SnGeSi10 [P3m1] was studied in r2SCAN meta-GGA, where its volume equals 21.4 Å³ per atom.
Measurements on unstrained BiSBr (Pnma) find a volume of 26.00 Å³/atom (diffraction). demicheleite-(Br) (BiSBr) (+1.2% biaxial strain in the (010) plane) was studied in rev-vdW-DF2, where its volume equals 27.8 Å³ per atom.